| Compound | Symmetry | System | lab value | Method | Remark | Result |
|---|---|---|---|---|---|---|
| rhombohedral AlBNAs | No. 160 | -2% uniaxial strain along [0001] | - | GGA-PBEsol | - | strain averaged over the two transverse directions 0.267 % |
| rhombohedral CsSbF₆ | No. 148 | on the lattice of CsBrF6 | - | PW91 | - | calculated Eg 4.43 eV |
| rock-salt ScSb | Fm-3m | - | - | GGA-PBEsol | - | λe-ph 0.115; electron mean free path (EMFP) at 300 K 25.71 nm |
| T2-MgAl₂C₂ | - | +0.8% biaxial strain in the (11-20) plane | - | PET-OMat-S (machine-learned potential) | - | energy difference ΔE with respect to the unstrained lattice 1.168 meV atom⁻¹; average of the two in-plane principal stresses (tension taken as positive) 2.157 GPa |
| GeSiC2 | P-4m2 | +2% biaxial strain in the (100) plane | - | GGA-PBE | - | energy difference ΔE with respect to the unstrained lattice 13.20 meV atom⁻¹; average of the two in-plane principal stresses (tension taken as positive) 9.041 GPa |
| A15 Nb3Pb | Pm-3n | - | a = 5.27 Å (Cr3Si type) | r²SCAN | - | mass per unit volume 10.54 g/cm³; mean nearest-neighbor separation 2.754 Å; cell parameter a 5.350 Å; average distance from Pb to its 12 nearest neighbors 2.991 Å |
| orthorhombic TaVN₂ (tantalum vanadium nitride) | No. 25 | on the lattice of TaNbN2 | - | GGA-PBE | - | DOS within ~0.2 eV of EF 0.094 states/eV per atom |
| tetragonal BaWO₄ (barium tungsten oxide) | No. 88 | on the lattice of PbWO4 | - | GGA-PBEsol | - | mean nearest-neighbor separation 1.925 Å; avg. NN distance at the Ba site (8 neighbors) 2.619 Å |
| Li2CAs2 | I4/mmm | - | - | PET-OMat-S (machine-learned potential) | - | cell volume per atom 27.2 A^3/atom |
| δ-HfN | - | - | HfN (Fm-3m): plasma energy = 8.01 eV (film, 295 K, Drude-Lorentz fit to published optical spectra) | GGA-PBEsol | - | DOS within ~0.2 eV of EF 0.303 states/eV per atom; ⟨vF⟩ 10.95 10⁵ m/s; free-carrier plasma energy averaged over all directions 9.319 eV; mean ρ0 × λ over crystal directions 6.507 10⁻¹⁶ Ω m² |
| silver subfluoride (Ag₂F) | No. 164 | +2% uniaxial strain along [1-100] | unstrained Ag2F (P-3m1): volume = 14.56 Å³/atom (diffraction) | MACE-MPA-0 (machine-learned potential) | - | cell volume per atom 15.5 A^3/atom |
| cubic HgF₂ | - | -1.6% uniaxial strain along [111] | - | HSE06@PBE | - | calculated Eg^dir 2.897 eV |
| rhombohedral B₂PSb | No. 160 | +3% uniaxial strain along [0001], other dimensions held | - | GGA-PBEsol | - | energy difference ΔE with respect to the unstrained lattice 12.36 meV atom⁻¹; σ (uniaxial, tension positive) 8.819 GPa |
| MoPt | Pmma | - | - | GGA-PBEsol | without LO-TO splitting | highest-frequency Γ mode without LO–TO splitting 228 1/cm |
| rhombohedral HfNbC (hafnium niobium carbide) | No. 160 | - | - | GGA-PBEsol | - | cell volume per atom 14.8 A^3/atom |
| tetragonal PbTiO₃ | - | at 10 GPa | - | GGA-PBEsol | - | directional harmonic mean hole mass ⟨1/mh*⟩⁻¹ 0.410 m_0 |
| Sc3PbC | Pm-3m | - | - | GGA-PBEsol | - | DOS within ~0.2 eV of EF 0.504 states/eV per atom; arithmetic mean of the Voigt and Reuss shear moduli 82.89 GPa; Young's modulus (Voigt–Reuss–Hill average) 196.9 GPa; elastic tensor component C11 229.9 GPa; elastic tensor component C12 42.62 GPa; elastic tensor component C44 76.41 GPa |
| tetragonal NaInSe₂ (sodium indium selenide) | No. 140 | - | - | GGA-PBEsol | - | mass per unit volume 4.980 g/cm³; mean nearest-neighbor separation 2.778 Å; cell parameter a 7.637 Å; lattice parameter c 6.764 Å; avg. NN distance at the Na site (10 neighbors) 3.286 Å |
| tetragonal Cu-Ru compound CuRu₃ | No. 123 | - | - | GGA-PBE | - | frequency of the lowest Γ-point optical mode (negative values denote imaginary frequencies) 135.5 1/cm |
| rhombohedral BeZnSe₂ (beryllium zinc selenide) | No. 160 | +0.5% biaxial strain in the (0001) plane | - | GGA-PBE | - | directional harmonic mean hole mass ⟨1/mh*⟩⁻¹ 0.338 m_0 |
| rock-salt ZrN | - | -1% biaxial strain in the (001) plane | - | GGA-PBE | - | basal-plane ρλ 6.588 10⁻¹⁶ Ω m²; c-axis resistivity scaling figure of merit (ρ0λ) 6.734 10⁻¹⁶ Ω m²; energy difference ΔE with respect to the unstrained lattice 4.836 meV atom⁻¹; average of the two in-plane principal stresses (tension taken as positive) -6.355 GPa |
| tetragonal InBN₂ | No. 115 | - | - | r²SCAN | - | average electron effective mass 0.19 m_0 |
| trigonal H₂CdO₂ | No. 164 | -1% biaxial strain in the (0001) plane | - | PET-OMAD-S+D3(BJ) (machine-learned potential) | - | energy difference ΔE with respect to the unstrained lattice 0.837 meV atom⁻¹; average of the two in-plane principal stresses (tension taken as positive) -1.433 GPa |
| rutile SnO₂ | No. 136 | at 12 GPa | - | GGA-PBEsol | - | directional harmonic mean hole mass ⟨1/mh*⟩⁻¹ 1.313 m_0 |